Calculated properties

According to HSE06, RbLa2TlSe4 [P-6m2] (on the lattice of RbY2TlSe4) has a computed smallest direct gap of 2.818 eV. At the HSE06 level, Ba2SrPbSe4 [P2/m] (+2.25% (001) biaxial strain) shows a computed smallest direct gap of 2.885 eV. At the r2SCAN level, tetragonal YOF [P4/nmm] (under +4.5% shear between [110] and [001]) shows a computed smallest direct gap of 5.844 eV. When unstrained YOF (R-3m) is measured, the band gap is 7.2 eV (powder). At the r²SCAN+rVV10 level, InGa3Al2P6 [C222] shows a computed smallest direct gap of 1.936 eV. According to HSE06, Mg5S4Te [I-4m2] (-2% (001) biaxial strain) has a computed smallest direct gap of 2.733 eV. At the HSE12s level, Mg2SnGeSe6 [R3] shows a computed smallest direct gap of 0.979 eV. According to OFR2, InAl3PSb3 [R3m] has a computed smallest direct gap of 0.496 eV. At the HSE06 level, AgTl3P2Se2 [P-4m2] (remark: doubtful: the run may have ended in a false, metastable or unconverged electronic or spin state) shows a computed smallest direct gap of 0.152 eV.